With LDA, we obtain for CdGeBi2 [P-4m2, tetragonal] an enthalpy of formation of 0.16 eV per atom.
Calculations on NbW2C3 [P63/mmc, hexagonal] with r2SCAN yield an enthalpy of formation of -0.14 eV per atom.
With r2SCAN, we obtain for Hf2W [Cmmm, orthorhombic] (remark: doubtful: it includes the strain energy of another functional's geometry) an enthalpy of formation of 0.20 eV per atom.
With MACE-MPA-0+D3(BJ) (machine-learned potential), we obtain for Ba3SnTi2O9 [Amm2, orthorhombic] an enthalpy of formation of -3.03 eV per atom.
Calculations on LiBeP [P4/nmm, tetragonal] with PBE yield an enthalpy of formation of -0.60 eV per atom.
With rev-vdW-DF2, we obtain for W3MoSe7Te [P3m1, trigonal] an enthalpy of formation of -0.50 eV per atom.
Calculations on MoReS2Se2 [P3m1, trigonal] with PBE+D3(BJ) yield an enthalpy of formation of -0.55 eV per atom.
Calculations on CrNbVN3 [P-62m, hexagonal] with PBE yield an enthalpy of formation of -0.89 eV per atom.
Calculations on C2Si [Imm2, orthorhombic] with PET-OMAD-S (machine-learned potential) yield an enthalpy of formation of 0.17 eV per atom.
With r2SCAN, we obtain for Sn2CSi5 [Pm, monoclinic] (remark: doubtful: it includes the strain energy of another functional's geometry) an enthalpy of formation of 0.34 eV per atom.
Calculations on Zr2HfN3 [P-3m1, trigonal] with MACE-MPA-0 (machine-learned potential) yield an enthalpy of formation of -1.78 eV per atom.
With SCAN, we obtain for Sb3Se2S [P-3m1, trigonal] (remark: doubtful: it includes the strain energy of another functional's geometry) an enthalpy of formation of 0.01 eV per atom.
Calculations on Sb2SeTe2 [C2/m, monoclinic] with PBE+D3(BJ) yield an enthalpy of formation of -0.12 eV per atom.
Experiment gives InSe (phase not stated) a formation enthalpy of -118 kJ/mol (298.15 K). Calculations on InSe [Pnnm] with WC (remark: doubtful: it includes the strain energy of another functional's geometry) yield an enthalpy of formation of -0.45 eV per atom.
Calculations on Ba3Y2O5F2 [I4/mmm] with LAK yield an enthalpy of formation of -3.65 eV per atom.
Measurements on ScAl2 (Fd-3m) find a formation enthalpy of -141.6 kJ/mol (reaction calorimetry). Calculations on C15 ScAl2 with PBE yield an enthalpy of formation of -0.49 eV per atom.
With PW91, we obtain for HfSiC2 [P3m1] an enthalpy of formation of -0.12 eV per atom.
Calculations on TiSiO4 [F-43m, cubic] with PBE yield an enthalpy of formation of -2.93 eV per atom.
With PBE, we obtain for W3Mo [R-3m] (remark: doubtful: it includes the strain energy of another functional's geometry) an enthalpy of formation of 0.01 eV per atom.
Experimentally, SiO2 (Cc) has a formation enthalpy of -907.4 kJ/mol (298.15 K, assessed thermochemical data). With r²SCAN+D3(BJ), we obtain for SiO2 [Cc, monoclinic] (remark: doubtful: it includes the strain energy of another functional's geometry) an enthalpy of formation of -3.05 eV per atom.
With PBE, we obtain for Pb2NbSnO6 [P4/mmm, tetragonal] (remark: doubtful: it includes the strain energy of another functional's geometry) an enthalpy of formation of -1.53 eV per atom.
With MACE-MPA-0 (machine-learned potential), we obtain for YAl3InN5 [Imm2, orthorhombic] an enthalpy of formation of -0.88 eV per atom.
Calculations on HfVS4 [P-6m2, hexagonal] with PET-OMat-S (machine-learned potential) (remark: doubtful: it includes the strain energy of another functional's geometry) yield an enthalpy of formation of -1.03 eV per atom.
With PBE+U, we obtain for EuNiGe [P21/c] an enthalpy of formation of -0.55 eV per atom.